DFT results

1. MgAu2Al (P63/mmc), (10-10) surface, 7.6 Å film: MACE-MPA-0 (machine-learned potential) surface energy 1.13 J/m²
2. MgCdSSe (P3m1): r2SCAN computed Eg 2.24 eV
3. TaNb₂C₃ (001) surface (Immm), slab thickness = 14.3 Å: PBE mean NN distance 2.187 angstrom, slab thickness between the outermost nuclei 12.65 angstrom, shortest interatomic distance 2.091 angstrom
4. YIn₂Ga₉N₁₂ (P1), neutral gallium vacancy (site 4 of 9), 24 atoms/cell: PBE0@PBE computed largest Eg near the Fermi energy 1.383 eV, computed ε(lowest unoccupied) − ε(highest occupied) 1.383 eV, total spin moment per cell 3 μB, largest atomic spin magnetic moment 0.260 μB
5. ZrSSe (P3m1), sheet, 2 layers: HSE06@PBE computed Eg 1.40 eV [measured: bulk ZrSSe (alloy, P-3m1): band gap = 1.32 eV (optical absorption)]
6. Li₂Zn (11-20) surface (R3m), slab thickness = 5.7 Å: PBE mean density of states in a window of roughly ±0.2 eV centred on EF 0.403 states/eV per atom
7. rock-salt TiN: SevenNet-l3i5 (machine-learned potential) volume 9.6 Å3/atom [measured: volume = 9.49 Å³/atom (diffraction)]
8. Ge₄Si (C2/m), gallium substitutional on germanium (site 4 of 4), substitution level 1/24: PET-OMat-S (machine-learned potential) substitutional energy 0.19 eV